Computed values

Crystal	Symmetry	System	experiment	Functional	Remark	Result
HgTe	P3221	-	HgTe (F-43m): Poisson's ratio = 0.35 (290 K, Hill average from single-crystal stiffnesses)	DFT-PBE	doubtful	VRH Poisson's ratio 0.210
cubic titania	Fm-3m, #225	constrained to the HfO2 lattice	unstrained TiO2 (phase not stated): Poisson's ratio = 0.28 (polycrystal, 298 K)	DFT-PBE	-	VRH Poisson's ratio 0.358
orthorhombic Mo2 W1	Fmmm, #69	-	-	DFT-PBE	-	VRH Poisson's ratio 0.299; longitudinal sound velocity v_l (polycrystalline) 5.833 km s⁻¹; polycrystalline transverse sound velocity 3.123 km s⁻¹; Debye temperature Θ_D from the average sound velocity 412.6 K
cubic As1 Ca3 Cl3	Pm-3m, #221	-	-	DFT-PBEsol	-	VRH Poisson's ratio 0.230; longitudinal sound velocity v_l (polycrystalline) 5.336 km s⁻¹; polycrystalline transverse sound velocity 3.162 km s⁻¹; Debye temperature Θ_D from the average sound velocity 350.4 K
rock-salt BaS	Fm-3m	-	-	DFT-PBE	-	VRH Poisson's ratio 0.255; longitudinal sound velocity v_l (polycrystalline) 4.188 km s⁻¹; polycrystalline transverse sound velocity 2.401 km s⁻¹; Debye temperature Θ_D from the average sound velocity 247.2 K
cadmium telluride	-	-	Poisson's ratio = 0.41 (zincblende), longitudinal speed of sound = 3.35 km/s (zincblende), transverse speed of sound = 1.7 km/s (zincblende, 300 K), Debye temperature = 163 K (zinc blende, from elastic constants)	DFT-PBE	-	VRH Poisson's ratio 0.332; longitudinal sound velocity v_l (polycrystalline) 3.109 km s⁻¹; polycrystalline transverse sound velocity 1.559 km s⁻¹; Debye temperature Θ_D from the average sound velocity 157.3 K
cubic Cs1 Nb1 Se3	Pm-3m, #221	-	-	vdW-DF-cx	-	VRH Poisson's ratio 0.265; longitudinal sound velocity v_l (polycrystalline) 4.571 km s⁻¹; polycrystalline transverse sound velocity 2.586 km s⁻¹; Debye temperature Θ_D from the average sound velocity 284.7 K
cubic cesium sodium yttrium chloride	Fm-3m, #225	-	-	DFT-r2SCAN	-	VRH Poisson's ratio 0.258; longitudinal sound velocity v_l (polycrystalline) 3.530 km s⁻¹; polycrystalline transverse sound velocity 2.018 km s⁻¹; Debye temperature Θ_D from the average sound velocity 212.7 K
alpha-tin	-	-	Debye temperature = 210 K (gray, calorimetric, low-temperature limit); Sn (I41/amd): Poisson's ratio = 0.36; Sn (body-centred tetragonal, I41/amd): Knoop hardness = 7 kgf/mm²; Sn (phase not stated): longitudinal speed of sound = 3.32 km/s (plate (bulk) velocity); Sn (β-Sn (white), I41/amd): transverse speed of sound = 1650 m/s (293 K)	rev-vdW-DF2	-	VRH Poisson's ratio 0.254; empirical Vickers hardness estimate 2.962 GPa; longitudinal sound velocity v_l (polycrystalline) 3.362 km s⁻¹; polycrystalline transverse sound velocity 1.930 km s⁻¹; Debye temperature Θ_D from the average sound velocity 190.8 K
cubic perovskite barium titanium oxide	-	-	BaTiO3 (P4mm): longitudinal speed of sound = 5470 m/s (298 K, poled ceramic, along poling axis, constant D (piezoelectrically stiffened)), transverse speed of sound = 3.16 km/s (ceramic, poled, 90° cut to poling axis); BaTiO3 (tetragonal, P4mm): Poisson's ratio = 0.332 (293 K, polycrystal average from single-crystal data)	DFT-PBEsol	-	VRH Poisson's ratio 0.233; longitudinal sound velocity v_l (polycrystalline) 7.390 km s⁻¹; polycrystalline transverse sound velocity 4.363 km s⁻¹; Debye temperature Θ_D from the average sound velocity 617.7 K
normal spinel magnesium orthostannate	-	-	longitudinal speed of sound = 6.83 km/s (spinel, polycrystal), transverse speed of sound = 3.91 km/s (spinel, polycrystal)	DFT-r2SCAN	-	VRH Poisson's ratio 0.300; longitudinal sound velocity v_l (polycrystalline) 7.235 km s⁻¹; polycrystalline transverse sound velocity 3.870 km s⁻¹; Debye temperature Θ_D from the average sound velocity 574.4 K
cubic In3 La1	Pm-3m, #221	-	Debye temperature = 168.5 K (calorimetric, from lattice specific heat above 20 K)	DFT-PBEsol	-	VRH Poisson's ratio 0.264; longitudinal sound velocity v_l (polycrystalline) 3.654 km s⁻¹; polycrystalline transverse sound velocity 2.070 km s⁻¹; Debye temperature Θ_D from the average sound velocity 231.3 K